Q: What does PBEsol give for O3-CoNaO2 [R-3m]?
A: The lattice parameter a is 2.890 Å, the unit cell dimension c is 15.44 Å, the theoretical density is 5.081 g/cm^3, the mean nearest-neighbor separation is 2.024 Å, the d_min(O–first shell) is 1.926 Å and the longest O bond length in the first coordination shell is 1.926 Å.
Measurements on CoNaO2 (R-3m) find a = 2.888, c = 15.599 Å (rhombohedral layered, 300 K, hexagonal setting, powder XRD).

Task: estimate the PET-OMat-S+D3(BJ) (machine-learned potential) result for RbBaAs [P4/nmm].
Answer: E_form -0.72 eV per atom

Task: estimate the LDA result for galena (PbS) [Fm-3m] (remark: without LO-TO splitting).
Answer: highest optical phonon frequency at Γ 80 cm⁻¹
When it is measured, the highest zone-centre phonon is 65 cm⁻¹ (at 300 K).

Q: What does r²SCAN give for Cu2In [R3m]?
A: The direction-averaged Drude plasma frequency is 7.980 eV, the ab-plane unscreened plasma frequency is 7.798 eV, the c-axis Drude plasma frequency is 8.331 eV, the ⟨ρλ⟩ (orientational average) is 9.100 10⁻¹⁶ Ω m², the in-plane ρλ product is 9.227 10⁻¹⁶ Ω m² and the (ρλ)_c is 8.857 10⁻¹⁶ Ω m².

Q: What does PET-OMat-S (machine-learned potential) give for PtNi2Si3 [P4/mmm]?
A: The lowest optical phonon frequency at Γ (imaginary shown as negative) is -44.73 cm⁻¹.

Task: estimate the SevenNet-0 (machine-learned potential) result for 2H-BaNiO3 [P6_3/mmc] (-2% [0001] uniaxial strain).
Answer: lowest optical phonon frequency at Γ (imaginary shown as negative) 46.63 cm⁻¹

Task: estimate the HSE06 result for B8 MgTe.
Answer: computed smallest direct gap 2.699 eV
Experimentally, MgTe (F-43m) has a band gap of 3.5 eV (quoted in the Experimental column of Table 1).

Q: What does PBEsol give for GaS [Pnnm]?
A: The V/N is 19.9 Å3/atom.
In experiments on GaS (P63/mmc), the volume is 21.57 Å³/atom (diffraction).